Calculated properties

* CuAu-ordered GaP$_{0.5}$As$_{0.5}$: revPBE volume per atom 23.0 A^3/atom
* moschelite (mercury(I) iodide) (I4/mmm), at 3 GPa: r2SCAN+D3(BJ) volume per atom 31.6 A^3/atom; vs experiment: HgI (I4/mmm) at ambient pressure: volume = 35.39 Å³/atom (diffraction)